crystal  symmetry  system  theory  remark  result  expt.
ZnIn4P4S  R3m  Al in an interstitial position  a hydrogen-like model (on r2SCAN's band mass)  a hydrogen-like estimate  HSE06 donor charge transition level below the conduction band minimum 0.01 eV  -
Pb3CdSe4  R-3m  -  r2SCAN  -  shear modulus of elasticity 23 GPa; Young's modulus 60 GPa  -
ScSbS3  Pnma  -  r2SCAN  -  r2SCAN high-frequency relative permittivity 8.05  -
Tl2CdBr2Cl2  I4/mmm  -  r2SCAN+rVV10  -  net spin moment 0.0 Bohr magnetons per atom  -
ThTiGe3  P63/mmc  (0001) surface  r2SCAN  -  γ_surf 1.3 J m-2  -
orthorhombic MgB12C2  -  -  r2SCAN+rVV10  -  shear modulus of elasticity 227 GPa; Young's modulus 516 GPa  -
NbTe5  P21/m  -  r2SCAN+D4  -  calculated band-gap energy 0.0 eV  -
HgCdS2  P3m1  (11-20) surface  RPBE  relaxed again to a volume 9% larger than its try's  H adsorption energy (RPBE) 0.79 eV  -
K2CuP  Cmcm  -  r2SCAN  -  atomic volume 26 Å3/atom  -
ZnAlON  Pca21  -  r2SCAN  -  self-trapping energy for holes 0.12 eV; self-trapped hole level depth 0.79 eV  -
Fe6GaB2  Immm  F in an interstitial position  r2SCAN  -  Eb of one added F atom 0.29 eV; V(host + one F atom) − V(host) 13.9 Å³; difference in total cell magnetic moment (with minus without one interstitial F atom) 1.31 Bohr magnetons  -
NbNiAs  Pnma  H in an interstitial position  PBEsol  -  Eb of one added H atom -0.59 eV; V(host + one H atom) − V(host) 2.6 Å³; difference in total cell magnetic moment (with minus without one interstitial H atom) 0.00 Bohr magnetons  -
Ti7Nb8AgC16  P-1  -  r2SCAN  -  bulk modulus B0 272 GPa  -
MgZn7Sn16O40  Fmm2  -  r2SCANh  -  atomic volume 13 Å3/atom  -
TiBe8Si7As4P12  P1  -  HSE06  -  enthalpy of formation -0.4 eV atom⁻¹  -
Zn2VN3  Cmc21  -  HSE06  -  calculated band-gap energy 2.3 eV  Zn2VN3 (alloy, P63mc): band gap = 2.15 eV (film, optical transmittance edge)
ZrCrSi  Pnma  -  r2SCAN  -  shear modulus of elasticity 90 GPa; Young's modulus 217 GPa  -
V3MoO6  R32  -  HSE06  -  calculated Eg (direct) 0.80 eV  -
AuSn2  Pa-3  -  r2SCAN+rVV10  -  density 9.73 g cm⁻³; energy relative to the most stable decomposition products 36 meV per atom; crystal binding energy relative to isolated atoms 3.65 eV atom⁻¹; electronic density of states at the Fermi level N(EF) 0.60 per eV per atom  AuSn2 (ε, orthorhombic, Pbca): density = 10.07 g/cm³
HfTi3N4  Pm-3m  -  r2SCAN  -  net spin moment 0.0 Bohr magnetons per atom  -
Cu5Ge2  Cmcm  O in an interstitial position  r2SCAN  -  V(host + one O atom) − V(host) 12.0 Å³; difference in total cell magnetic moment (with minus without one interstitial O atom) 0.00 Bohr magnetons  -
Rb4In2S5  C2  -  r2SCAN  -  net spin moment 0.0 Bohr magnetons per atom  -
germanium-I  -  -  LDA  -  net spin moment 0.0 Bohr magnetons per atom  -
Cs2SrBr4  I4/mmm  -  r2SCAN  -  density 3.49 g cm⁻³; energy relative to the most stable decomposition products 23 meV per atom; crystal binding energy relative to isolated atoms 3.41 eV atom⁻¹  -
AlGeO3  P-31m  -  HSE06  -  calculated Eg (direct) 5.09 eV  -
Al2Ge2O7  P21/c  -  G0W0 from r2SCAN  -  quasi-particle gap from single-shot GW 6.76 eV  -
Pd4GaGe3  Cm  -  r2SCAN  -  net spin moment 0.0 Bohr magnetons per atom  -
Fe11Si5  Pm-3m  (110) surface  the study of adsorption in BEEF-vdW (on RPBE's structures)  -  standard deviation of the hydrogen adsorption energy over the BEEF-vdW ensemble 0.07 eV; standard deviation of the sulfur adsorption energy over the BEEF-vdW ensemble 0.16 eV; σ_BEEF-vdW(ΔE_ads(H) − ΔE_ads(S)) 0.13 eV  -
Sn5Te7  C2/m  -  r2SCAN+rVV10  -  enthalpy of formation -0.2 eV atom⁻¹  -
Cu2GaAlTe4  I-4  -  r2SCAN  -  net spin moment 0.0 Bohr magnetons per atom  -
TmSc(BO3)2  R-3  -  r2SCAN  -  bulk modulus B0 169 GPa  -
Y2ScIn  Cmcm  -  r2SCAN  -  density 5.15 g cm⁻³; energy relative to the most stable decomposition products 26 meV per atom; crystal binding energy relative to isolated atoms 4.02 eV atom⁻¹; electronic density of states at the Fermi level N(EF) 0.76 per eV per atom  -